GLLB-SC run on MgCd3STe3 in P3m1, No. 156 finished: average electron effective mass = 0.13 m_e
HSE06 run on Al2In2BiAsSb2 in Fmm2, No. 42 finished: average electron effective mass = 0.05 m_e
PBEsol run on HIrS2 in P3m1, No. 156 finished: average electron effective mass = 0.43 m_e
MN12-L run on MgSeO4 in Pmn21 finished: average electron effective mass = 0.46 m_e
r²SCAN run on BaZrS3 in Cmmm, No. 65 (remark: doubtful) finished: average electron effective mass = 0.33 m_e
HISS run on CuAu-ordered CuInS2 finished: average electron effective mass = 0.18 m_e; vs lab value: CuInS2 (I-42d): electron mass = 0.16 m_e
MN15-L run on Be4CdS5 in I-4m2, No. 119 finished: average electron effective mass = 0.40 m_e
HLE17 run on SrHfNbVO8 in Cm, No. 8 (remark: doubtful) finished: average electron effective mass = 1.91 m_e
HISS run on NaLi3Be2Te3S in Cm, No. 8 finished: average electron effective mass = 0.72 m_e
r²SCAN run on Mg2HgZn2Se5 in R3m, No. 160 finished: average electron effective mass = 0.13 m_e
MS1 run on InBP2 in Pmc2_1, No. 26 finished: average electron effective mass = 0.36 m_e
AM05 run on KAgMgS2 in P2/c, No. 13 finished: average electron effective mass = 0.46 m_e
r²SCAN run on RbVN2 in Fd-3m, No. 227 finished: average electron effective mass = 0.25 m_e
SCAN run on CsNaS in R-3m, No. 166 finished: average electron effective mass = 0.36 m_e
PBEsol run on Pb2GaNbO6 in P4/mmm, No. 123 (remark: doubtful) finished: average electron effective mass = 0.41 m_e
TASK run on Y2WN4 in Fddd finished: average electron effective mass = 0.41 m_e
rev-vdW-DF2 run on Al4PAsSb2 in P3m1, No. 156 finished: average electron effective mass = 0.20 m_e
PBEsol run on OsSi4Sb4 in P1, No. 1 (remark: doubtful) finished: average electron effective mass = 0.23 m_e
r²SCAN run on MgCd2Hg2Se5 in R3m, No. 160 finished: average electron effective mass = 0.05 m_e
r²SCAN run on Ag3In2GaO6 in C2/m, No. 12 finished: average electron effective mass = 0.32 m_e
SCAN run on NaLuRuH6 in F-43m, No. 216 finished: average electron effective mass = 0.67 m_e
AM05 run on Ga3AlAsSbP2 in Pmm2, No. 25 (remark: doubtful) finished: average electron effective mass = 0.11 m_e
r2SCAN-L run on CaCu2SeS in C2/m, No. 12 finished: average electron effective mass = 0.18 m_e
HSE06 run on KNaPH in P3m1, No. 156 finished: average electron effective mass = 0.29 m_e
PBEsol run on Zn3Se2Te in P3m1 finished: average electron effective mass = 0.09 m_e
r2SCAN+D4 run on InGaSe2 in Cc, No. 9 (remark: doubtful) finished: average electron effective mass = 0.26 m_e
PBEsol run on Cd2SbI in I-42d, No. 122 finished: average electron effective mass = 0.07 m_e
TASK run on Cs2FCl in R-3m finished: average electron effective mass = 0.64 m_e
mBJ run on HgZnSe2 in Pmc21 finished: average electron effective mass = 0.12 m_e
r²SCAN run on LiAgB2O4 in I-4, No. 82 finished: average electron effective mass = 0.55 m_e
r2SCAN+D4 run on SrGa2Se4 in I422, No. 97 finished: average electron effective mass = 0.34 m_e
r²SCAN run on CsK3Au2Bi2 in Pm, No. 6 finished: average electron effective mass = 0.29 m_e